DFT results

SrLa3Si8 [No. 21] was studied in DFT-PBEsol (remark: doubtful: it includes the strain energy of another functional's geometry), where its formation energy equals -0.7 eV/atom.

Within SevenNet-l3i5 (machine-learned potential), a neutral Si vacancy (V(Si)) in MgZnSiO4 [No. 24] (28-atom cell, μ_i = μ_i(pure element)) is found to have a formation energy of 14.2 eV.

Within DFT (LDA), Sb on the W site (Sb(W)) in 2H-tungsten(IV) selenide (1 in every 8 substituted) (remark: doubtful) is found to have a net spin moment of the cell of 0.007 μB and a largest spin moment on one atom of 0.000 μB.

Within HSE06@PBE, the (10-10) facet of wurtzite zinc telluride (slab thickness = 7.4 Å) is found to have a theoretical band gap of 2.6 eV. Measurements on ZnTe (P63mc) find a band gap of 2.3 eV (nanostructure, micro-photoluminescence of single nanowires at room temperature).

The (100) facet of BaMgSi [No. 129] (slab thickness = 4.6 Å) was studied in rev-vdW-DF2 (remark: doubtful: it includes the strain energy of another functional's geometry), where its surface energy equals 0.7 J/m2.

Within DFT-PBE, a neutral C vacancy (V(C)) (site 3 of 4) in MoSi3C4 [No. 156] (simulation box of 32 atoms) is found to have a mean outward shift of the defect site's first shell of neighbours of -0.153 Å and a largest shift of a host atom of 0.196 Å.

The (001) facet of silver monoxide [No. 88] (slab thickness = 4.6 Å) was studied in MACE-MPA-0 (machine-learned potential), where its surface energy equals 0.6 J/m2.

B on the C site (B(C)) (site 1 of 4) in Sn3C2Ge [No. 156] (with 8.33% boron) was studied in rev-vdW-DF2, where its density of states within about 0.4 eV of the Fermi level equals 0.142 states/eV per atom.

Within DFT (LDA), In2GaB2AlAs6 [Cm] is found to have a formation energy of -0.1 eV/atom.

Within PET-OMat-S (machine-learned potential), the (001) surface of BaH2 [Pnma] (15.5 Å film) is found to have a surface energy of 0.4 J/m2.

Within DFT (LDA), a neutral native W interstitial (W(i)) in tungstenite (tungsten disulphide) [No. 194] (S-rich limit, 24-atom supercell) (remark: doubtful: it includes the strain energy of another functional's geometry) is found to have a formation energy of 6.3 eV.

Within MACE-MPA-0 (machine-learned potential), scandium orthotantalate [No. 119] is found to have a volume of 14 Å³/atom.

Within PW91, HfTiS4 [No. 7] (remark: doubtful) is found to have a mean electron effective mass of 2.72 m_e.

A 2D sheet of beta-indium(II) selenide (2-layer stack) was studied in HSE06@PBE, where its theoretical band gap equals 1.7 eV. As measured, bulk InSe (P63/mmc) has a band gap of 1.27 eV (300 K, optical absorption).

The (11-20) facet of CdSnSeTe [No. 160] (slab thickness = 4.3 Å) was studied in DFT (LDA) (remark: doubtful: it includes the strain energy of another functional's geometry), where its surface energy equals 0.3 J/m2.

Pb2MoWO8 [No. 82] was studied in DFT-r2SCAN, where its mean electron effective mass equals 1.17 m_e.

The (110) surface of RuNiSi2 [P4/mmm] (6.2 Å film) was studied in DFT-PBEsol, where its density of states within about 0.2 eV of the Fermi level equals 0.507 states/eV per atom.

WMoSi4 [C2/m] was studied in DFT-PBE (remark: doubtful: it includes the strain energy of another functional's geometry), where its formation energy equals -0.4 eV/atom.

Within DFT-PBE, Fe2P-type Pt2Ge is found to have a volume of 16 Å³/atom.

Within DFT-PBEsol, a (001)-oriented film of Co2GaAs (~9 Å thick, indexed on the ordered crystal's axes, outermost Co replaced by Fe) is found to have a work function of 4.4 eV.

CsMn2P2 [No. 139] was studied in PET-OMat-S (machine-learned potential), where its formation energy equals -0.5 eV/atom.

Ba on the La site (Ba(La)) in anti-ThCr2Si2-type La2BiO2 (1 in every 10 substituted) was studied in DFT-PBEsol (remark: doubtful), where its substitution energy equals 1.5 eV.

Within DFT-PBEsol, a neutral Ga-on-Al antisite (Ga(Al)) (site 8 of 8) in GaAl11 [No. 38] (simulation box of 36 atoms) is found to have a mean outward shift of the defect site's first shell of neighbours of 0.009 Å and a largest shift of a host atom of 0.011 Å.

Within vdW-DF-cx, a (100)-oriented film of HgIn2 (thickness of about 9 Å, with substitution of the outermost Hg by Ag) is found to have a work function of 3.8 eV.

The (010) facet of hafnium zirconate [No. 7] (slab thickness = 15.1 Å) was studied in SCAN, where its electron affinity equals 3.5 eV.

Cd2Zn3Se4Te [No. 44] was studied in DFT-PBE (remark: doubtful), where its hole mass (harmonic mean over directions) equals 0.177 m_e.

Within DFT (LDA), Sb on the Si site (Sb(Si)) (site 4 of 4) in ZrTiSi4 [No. 38] (1 in every 20 substituted) (remark: doubtful: it includes the strain energy of another functional's geometry) is found to have a substitution energy of 1.2 eV.

The (100) surface of Si2CN4 [Aea2] (5.5 Å film) was studied in DFT (LDA) (remark: doubtful: it includes the strain energy of another functional's geometry), where its surface energy equals 1.5 J/m2.

Within MACE-MPA-0 (machine-learned potential), a neutral Hf vacancy (V(Hf)) (7-fold site) in a sheet of Hf2Te3S3 (supercell of 32 atoms at an in-plane biaxial strain of +1%, chemical potentials of the pure elements) is found to have a formation energy of 4.3 eV.

The (10-10) surface of wurtzite ZnO [P63mc] (11.2 Å film) was studied in DFT-PBE, where its ionization energy equals 5.8 eV. When the (10-10) surface of ZnO (P63mc) is measured, the ionisation energy is 7.82 eV ((10-10) face).

SnGeSi2O8 [No. 5] was studied in DFT-PBEsol, where its mean electron effective mass equals 0.60 m_e.

A neutral Te vacancy (V(Te)) (site 2 of 4) in a sheet of Bi2Sb2SeSTe4 (20-atom cell, μ_i = μ_i(pure element)) was studied in MACE-MPA-0 (machine-learned potential), where its formation energy equals 1.4 eV.